MoReS2Se2 (space group P3m1) by PW91 (remark: doubtful: it includes the strain energy of another functional's geometry) => formation energy -0.5 eV per atom
InSb3SeTe5 (space group Cm, No. 8) by PBE+D3(BJ) => formation energy -0.1 eV per atom
La2SbF2Cl (space group P4mm) by PET-MAD-S 1.6 (machine-learned potential) => formation energy -3.0 eV per atom
Y6ScGaN8 (space group P2/m) by PET-OMAD-S (machine-learned potential) => formation energy -1.6 eV per atom
TaVS5 (space group Amm2, No. 38) by GGA-PBEsol => formation energy -0.5 eV per atom
Hg2MgZn3Se6 (space group Cm, No. 8) by PET-MAD-S 1.6 (machine-learned potential) => formation energy -0.8 eV per atom
Zr2SiN4 (space group Imma, No. 74) by PET-OMat-S (machine-learned potential) => formation energy -1.1 eV per atom
In3La (space group Pm-3m, No. 221) by GGA-PBEsol => formation energy -0.5 eV per atom; vs lab value: formation enthalpy -209 kJ/mol (AuCu3 type, 298 K, calorimetry)
TiSn2SiO8 (space group Cmm2, No. 35) by GGA-PBEsol => formation energy -2.3 eV per atom
SrPbTi2O6 (space group Pmm2, No. 25) by GGA-PBEsol => formation energy -2.8 eV per atom
PbCdSnH2 (space group P3m1, No. 156) by GGA-PBEsol => formation energy 0.3 eV per atom
Hf2SiN3 (space group C2/m, No. 12) by PET-OMat-S (machine-learned potential) => formation energy -1.0 eV per atom
ordered BaHf0.5Zr0.5O3 (space group P4/mmm, No. 123) by GGA-PBE (remark: doubtful: it includes the strain energy of another functional's geometry) => formation energy -3.3 eV per atom
InNbO4 (space group Cmc21, No. 36) by SevenNet-0 (machine-learned potential) => formation energy -2.1 eV per atom
Bh CoPt by GGA-PBEsol => formation energy 0.0 eV per atom; vs lab value: CoPt (P4/mmm): formation enthalpy -25 kJ/mol (thermochemical compilation)
V6CoNi (space group Pm-3, No. 200) by r2SCAN meta-GGA (remark: doubtful: it includes the strain energy of another functional's geometry) => formation energy -0.2 eV per atom
ordered Hf0.25Zr0.75S2 (space group Amm2, No. 38) by r2SCAN meta-GGA (remark: doubtful: it includes the strain energy of another functional's geometry) => formation energy -1.6 eV per atom
BaSrHf2O6 (space group P4/mmm) by r2SCAN meta-GGA (remark: doubtful: it includes the strain energy of another functional's geometry) => formation energy -3.7 eV per atom
Gd2NdRhGa10 (space group Pmmm) by PBE+U => formation energy -0.6 eV per atom
MgHg3Ti2Se8 (space group C2) by PET-OMAD-S+D3(BJ) (machine-learned potential) => formation energy -0.5 eV per atom
ordered HgTe0.5S0.5 (space group R-3m, No. 166) by DFT-LDA => formation energy -0.2 eV per atom
Li2VBiO6 (space group R3, No. 146) by GGA-PBE (remark: doubtful: it includes the strain energy of another functional's geometry) => formation energy -1.7 eV per atom
CoPd2Fe (space group Cm) by MACE-MPA-0 (machine-learned potential) => formation energy 0.0 eV per atom
Ag3Cu9Sn4 (space group Pm, No. 6) by GGA-PBE => formation energy 0.0 eV per atom
ScGa2BN4 (space group P3m1) by PET-MAD-S 1.6 (machine-learned potential) => formation energy -0.8 eV per atom
IrWO5 (space group Amm2) by GGA-PBEsol => formation energy -1.4 eV per atom
Sc4S3Se3, sheet by GGA-PBEsol (remark: doubtful: it includes the strain energy of another functional's geometry) => formation energy -1.9 eV per atom
AgCuSn2 (space group P-3m1, No. 164) by LAK (remark: doubtful: it includes the strain energy of another functional's geometry) => formation energy 0.2 eV per atom
ordered Mg0.5Zn0.5O (space group R-3m, No. 166) by r2SCAN+rVV10 => formation energy -2.3 eV per atom
LiAgF2 (space group Pmn21, No. 31) by PBE+D3 => formation energy -2.0 eV per atom
NaCd4As3 (space group R-3m) by GGA-PBEsol => formation energy -0.2 eV per atom
MnPO3 (space group C2/m, No. 12) by r2SCAN meta-GGA (remark: doubtful: it includes the strain energy of another functional's geometry) => formation energy -2.0 eV per atom